We ran r2SCAN meta-GGA on tetragonal MgZnO<sub>2</sub> (P4/nmm, tetragonal) and found that its calculated energy gap is 1.17 eV. As measured, MgZnO2 (alloy, P63mc) has a band gap of 4.5 eV (film).

When indium phosphide ((001) in-plane biaxial strain of -0.5%) is calculated with GW (G0W0 from PBE), the calculated energy gap is 1.04 eV. When unstrained InP (cubic (-43m), F-43m) is measured, the band gap is 1.35 eV.

We ran PBEsol0 on La3Ti2N3O4 (I-4m2) (at 4 GPa) and found that its calculated energy gap is 2.86 eV.

When orthorhombic Ni<sub>3</sub>CoB<sub>2</sub> (Fmm2, orthorhombic) (uniaxial strain ε = -2% along [001]) is calculated with WC, the calculated energy gap is 0.00 eV.

We ran PBE0 on AlNbO4 (Pbcn) (+2.4% biaxial strain in the (001) plane, other dimensions held) and found that its calculated energy gap is 4.83 eV.

When tetragonal TiPb<sub>3</sub>O<sub>5</sub> (I4/mcm, tetragonal) is calculated with HSE06 hybrid DFT, the calculated energy gap is 2.61 eV.

We ran HSE03 on trigonal Sn<sub>2</sub>PtS<sub>6</sub> (P-3m1, trigonal) and found that its calculated energy gap is 1.12 eV.

We ran LAK on hexagonal Pt<sub>2</sub>Si<sub>3</sub> (P6<sub>3</sub>/mmc, hexagonal) ((0001) in-plane biaxial strain of -1.6%) and found that its calculated energy gap is 0.00 eV.

When trigonal Fe<sub>8</sub>Ta<sub>3</sub>Sc (P3m1, trigonal) (FM) is calculated with r2SCAN meta-GGA, the calculated energy gap is 0.00 eV.

We ran DFT (PBEsol) on orthorhombic indium tantalate (Cmmm, orthorhombic) ((100) in-plane biaxial strain of -1%) and found that its calculated energy gap is 2.34 eV.

We ran GFN1-xTB (tight binding) on tetragonal GeSi<sub>5</sub> (I-4m2, tetragonal) and found that its calculated energy gap is 0.47 eV.

When monoclinic SnSi<sub>7</sub>C<sub>8</sub> (Cm, monoclinic) (6 GPa) is calculated with GFN1-xTB (tight binding), the calculated energy gap is 2.21 eV.

We ran HSE06@PBE on thortveitite-type indium disilicate (constrained to the In<sub>2</sub>Ge<sub>2</sub>O<sub>7</sub> lattice) and found that its calculated energy gap is 3.95 eV.

When orthorhombic AlBa<sub>3</sub>As<sub>3</sub> (Cmce, orthorhombic) (+4.5% (001) biaxial strain, out-of-plane dimension fixed) is calculated with DFT (PBEsol), the calculated energy gap is 0.66 eV.

When monoclinic yttrium niobate (P2/c, monoclinic) is calculated with r2SCAN meta-GGA, the calculated energy gap is 3.88 eV. As measured, YNbO4 (C2/c) has an optical gap of 4.1 eV (absorbance spectrum).

When hexagonal lanthanum chloride ((0001) in-plane biaxial strain of +3.6%) is calculated with HSE06@PBE, the calculated energy gap is 6.30 eV. As measured, unstrained LaCl3 (P63/m) has a band gap of 7.0 eV.

We ran r²SCANh on trigonal GaIn<sub>3</sub>Se<sub>2</sub>S<sub>2</sub> (P3m1, trigonal) ((0001) in-plane biaxial strain of -3.6%) and found that its calculated energy gap is 2.23 eV.

When trigonal Sn<sub>3</sub>S<sub>2</sub>Se<sub>4</sub> (P3m1, trigonal) is calculated with TPSS, the calculated energy gap is 0.74 eV.

We ran HSE06@PBE on rhombohedral Ta<sub>2</sub>LiNaO<sub>6</sub> (R32, rhombohedral) and found that its calculated energy gap is 4.88 eV.

When trigonal AlGaN<sub>2</sub> (P3m1, trigonal) is calculated with GLLB-SC, the calculated energy gap is 4.43 eV.

We ran LAK on umangite (Cu<sub>3</sub>Se<sub>2</sub>) and found that its calculated energy gap is 0.00 eV.

When rhombohedral ZrSc<sub>2</sub>BaO<sub>6</sub> (R32, rhombohedral) is calculated with HSEsol, the calculated energy gap is 4.40 eV.

When rutile SnO2 (P42/mnm) is calculated with DFT (PBEsol), the calculated energy gap is 0.30 eV. When SnO2 (P42/mnm) is measured, the band gap is 3.7 eV (rutile).

We ran HSE06 hybrid DFT on HfPt3S8 (C2/m) (on the lattice of HfPt3Se8) and found that its calculated energy gap is 1.53 eV.

When GeSi7 (P-43m) (-3.6% biaxial strain in the (001) plane) is calculated with HSE06 hybrid DFT, the calculated energy gap is 0.79 eV.

We ran DFT-LDA on Zr4Al3C6 (P63/mmc) (-1.5% uniaxial strain along [0001]) and found that its calculated energy gap is 0.00 eV.

When tetragonal In<sub>2</sub>BAlN<sub>4</sub> (I-4, tetragonal) ((001) in-plane biaxial strain of +1%) is calculated with HSE06 hybrid DFT, the calculated energy gap is 2.46 eV.

When orthorhombic hafnium silicate (F222, orthorhombic) is calculated with DFT (PBEsol), the calculated energy gap is 5.30 eV. Experiment gives HfSiO4 (amorphous) a band gap of 6.0 eV.

We ran HSE06 hybrid DFT on a 2D sheet of germanium selenide and found that its calculated energy gap is 1.25 eV.

We ran HSE06 hybrid DFT on lanarkite (Pb<sub>2</sub>SO<sub>5</sub>) (uniaxial strain ε = -3% along [010]) and found that its calculated energy gap is 4.32 eV.

We ran r²SCAN0 on orthorhombic lanthanum dititanate (Cmc2<sub>1</sub>, orthorhombic) ((001) in-plane biaxial strain of -2.25%) and found that its calculated energy gap is 5.87 eV. As measured, unstrained La2Ti2O7 (P21) has an optical gap of 4.0 eV.

We ran DFT-LDA on tetragonal ReW<sub>3</sub> (P4/mmm, tetragonal) and found that its calculated energy gap is 0.00 eV. Experimentally, ReW3 (A15, Pm-3n) has a band gap of 0 eV (a metal, no gap).